Computed values

| Formula | Space group | Case | Functional | Remark | Maximum zone-center phonon frequency (no LO-TO splitting) [cm^-1] | experiment |
|---|---|---|---|---|---|---|
| CoAgCu2 | R-3m | - | PET-OMat-S (machine-learned potential) | without LO-TO splitting | 252 | - |
| In2AlGaTe6 | P1 | - | MACE-MPA-0 (machine-learned potential) | without LO-TO splitting | 317 | - |
| PtNi3SiGe3 | Pm, monoclinic | - | PET-OMat-S (machine-learned potential) | without LO-TO splitting | 338 | - |
| FeCo2Pt2 | I4/mmm, tetragonal | - | EAM (force field) | doubtful: it relaxed to a cell whose proportions differ from the given one's by over 8%; without LO-TO splitting | 297 | - |
| Ca2FeCoO6 | Fm-3m | - | PET-OMat-S (machine-learned potential) | without LO-TO splitting | 580 | - |
| Au2AgGe | P-6m2, hexagonal | - | PET-OMat-S (machine-learned potential) | without LO-TO splitting | 148 | - |
| HgFI | P-4m2, tetragonal | - | SevenNet-l3i5+D3(BJ) (machine-learned potential) | without LO-TO splitting | 354 | - |
| 4H-carborundum | - | pressure: 10 GPa | PET-MAD-S 1.6 (machine-learned potential) | without LO-TO splitting | 949 | SiC (3-layer polytype, F-43m) at ambient pressure: highest zone-centre phonon = 795 cm⁻¹ (Raman) |
| PdNi6 | Immm | - | PET-OMat-S (machine-learned potential) | without LO-TO splitting | 270 | - |
| YAl2 (yttrium dialuminide) | Fd-3m, cubic | biaxially strained by +0.5% in the (001) plane | PET-MAD-S 1.6 (machine-learned potential) | without LO-TO splitting | 357 | - |
| Ni3Cu3Si2 | Pmm2, orthorhombic | - | PET-OMat-S (machine-learned potential) | without LO-TO splitting | 332 | - |
| AlBCO | - | 2D slab | PW91 | without LO-TO splitting | 995 | - |
| B2 W0.5Mo0.5 | Pm-3m, cubic | [111] axis strained by -4.5%, remaining dimensions unchanged | PBEsol | without LO-TO splitting | 232 | - |
| half-Heusler lithium zinc arsenide | F-43m, cubic | - | vdW-DF-C09 | without LO-TO splitting | 373 | - |
| TiO2 (titania) | P6222, hexagonal | - | PBEsol | without LO-TO splitting | 975 | TiO2 (rutile, P42/mnm): highest zone-centre phonon = 826 cm⁻¹ (B2g, highest Raman-active mode) |
| α-LiGaO2 | R-3m | - | MACE-MPA-0 (machine-learned potential) | without LO-TO splitting | 555 | - |
| InGaScAs3 | P3m1, trigonal | - | SevenNet-0 (machine-learned potential) | without LO-TO splitting | 256 | - |
| Ba3HfTi2O9 | P4/mmm | - | MACE-MPA-0 (machine-learned potential) | without LO-TO splitting | 724 | - |
| ordered InSe0.5S0.5 | - | 2D slab | PBE | without LO-TO splitting | 273 | - |
| HfGeO4 | Cmmm | - | SevenNet-l3i5 (machine-learned potential) | without LO-TO splitting | 758 | - |
| PtCuNi | F-43m, cubic | - | EAM (force field) | without LO-TO splitting | 258 | - |
| SrCaBi | I4/mmm | - | SevenNet-0 (machine-learned potential) | without LO-TO splitting | 149 | - |
| AuAg3 | Cmmm | - | PET-OMat-S (machine-learned potential) | without LO-TO splitting | 158 | - |
| ordered PbS0.5Se0.5 | P4/nmm, tetragonal | - | r²SCAN+rVV10 | without LO-TO splitting | 185 | - |
| Nb8AsP7 | C2 | - | PET-MAD-S 1.6 (machine-learned potential) | without LO-TO splitting | 368 | - |
| rocksalt zirconium mononitride | - | ε_[001] = -1.6%, uniaxial | SevenNet-l3i5 (machine-learned potential) | without LO-TO splitting | 489 | - |
| ordered Cd0.5Zn0.5S | P3m1, trigonal | - | PBEsol | without LO-TO splitting | 325 | - |
| MgHg2STe2 | P3m1, trigonal | - | MACE-MPA-0 (machine-learned potential) | without LO-TO splitting | 305 | - |
| WRuN2 | P63/mmc, hexagonal | - | PET-OMat-S (machine-learned potential) | without LO-TO splitting | 595 | - |
| SnGe4Te5 | I4/mmm | - | MACE-MPA-0 (machine-learned potential) | without LO-TO splitting | 146 | - |
| ordered Hf0.5Zr2.5Ti2Si3 | Amm2, orthorhombic | - | PET-OMAD-S (machine-learned potential) | without LO-TO splitting | 364 | - |
| AgY2Ge2 | P4/mbm, tetragonal | - | PET-OMat-S (machine-learned potential) | without LO-TO splitting | 231 | - |